Calculated properties

We ran evGW@r2SCAN on KAlSe2 [I-42d] (at 8 GPa) and found that its calculated smallest valence-to-conduction band gap at the same k-point is 4.825 eV.
We ran r2SCAN0 on foordite SnNb2O6 and found that its calculated smallest valence-to-conduction band gap at the same k-point is 3.539 eV and its median optical transition energy E_med is 7.689 eV.
We ran PBE0@PBE on Pb2OF2 [P42/nmc] and found that its calculated smallest valence-to-conduction band gap at the same k-point is 4.796 eV.
We ran LDA+U on ULa2O6 [P-3m1] and found that its calculated smallest valence-to-conduction band gap at the same k-point is 2.654 eV.
We ran B3LYP on CdHgSSe [Ima2] (+2% biaxial strain in the (001) plane) and found that its calculated smallest valence-to-conduction band gap at the same k-point is 1.059 eV.
We ran GW (G₀W₀@HSE06) on Pb3ZnSSe3 [Amm2] (at 1.5 GPa) and found that its calculated smallest valence-to-conduction band gap at the same k-point is 0.822 eV.
We ran HSE on Cs3Na3Sb2 [P3m1] and found that its calculated smallest valence-to-conduction band gap at the same k-point is 0.585 eV.
We ran r2SCAN0 on Sr4Bi2S [I4/mmm] and found that its calculated smallest valence-to-conduction band gap at the same k-point is 1.762 eV.
We ran HSE on Hg2Cd2S3Se [Pmm2] and found that its calculated smallest valence-to-conduction band gap at the same k-point is 0.999 eV and its median optical transition energy E_med is 5.887 eV.
When ZnAs2Te [R3m] (-0.5% biaxial strain in the (0001) plane) is calculated with HSE06+D3, the calculated smallest valence-to-conduction band gap at the same k-point is 1.104 eV, the direction-averaged hole mass m_h (harmonic mean) is 0.247 m₀, the strain-induced change in total energy is 0.510 meV per atom and the average in-plane stress (tensile positive) is -0.595 GPa.
We ran HSE06+D3 on Ge2H6O2S [Cmcm] (-2.25% uniaxial strain along [010]) and found that its calculated smallest valence-to-conduction band gap at the same k-point is 4.309 eV and its direction-averaged hole mass m_h (harmonic mean) is 1.552 m₀.
We ran LDA on Cs2LiYI6 [Fm-3m] (-1% uniaxial strain along [110]) and found that its calculated smallest valence-to-conduction band gap at the same k-point is 2.849 eV.
When BaHfV2O8 [P-3m1] is calculated with HSE, the calculated smallest valence-to-conduction band gap at the same k-point is 4.723 eV.
When KAg2PCl6 [R3] (+3% biaxial strain in the (0001) plane, other dimensions held) is calculated with r2SCAN50, the calculated smallest valence-to-conduction band gap at the same k-point is 6.807 eV.
We ran r2SCAN+rVV10 on Ba2LaAcO4I2 [Amm2] and found that its calculated smallest valence-to-conduction band gap at the same k-point is 3.882 eV.
When CaMn2O5 [Pmmn] (+1% uniaxial strain along [001]) is calculated with HSE, the calculated smallest valence-to-conduction band gap at the same k-point is 1.991 eV and the max. atomic spin moment m_s is 2.832 μB.
We ran r2SCAN+D3(BJ) on C14H16N2O6 [P-1] (at 4 GPa) and found that its calculated smallest valence-to-conduction band gap at the same k-point is 1.901 eV.
We ran HSE06+D3 on C14H14N4O6 [P-1] (at 0.5 GPa) and found that its calculated smallest valence-to-conduction band gap at the same k-point is 3.606 eV.
We ran RS-DDH on AgSbF4 [P4/mmm] and found that its calculated smallest valence-to-conduction band gap at the same k-point is 4.892 eV and its median optical transition energy E_med is 10.78 eV.
Experiment gives unstrained PbO (P4/nmm) a smallest direct gap of 2.84 eV (300 K, optical absorption). We ran SG4 on litharge (PbO) (+4.5% shear strain between [100] and [001]) and found that its calculated smallest valence-to-conduction band gap at the same k-point is 2.231 eV.
When Al4AsSb3 [Cm] (on the lattice of Al4PSb3) is calculated with HSE, the calculated smallest valence-to-conduction band gap at the same k-point is 1.153 eV.
In the lab, unstrained Li3VO4 (Pmn21) shows an optical gap of 3.87 eV (single crystal, UV-visible transmission edge). We ran GW (G₀W₀@r2SCAN) on Li3VO4 [C2/m] (on the lattice of Li3NbO4) and found that its calculated smallest valence-to-conduction band gap at the same k-point is 2.675 eV.
When MgCdS2 [P3m1] is calculated with B3PW91, the calculated smallest valence-to-conduction band gap at the same k-point is 3.361 eV.
When Al8N4AsP3 [Cm] (+2.25% uniaxial strain along [010]) is calculated with r2SCAN+rVV10, the calculated smallest valence-to-conduction band gap at the same k-point is 0.507 eV.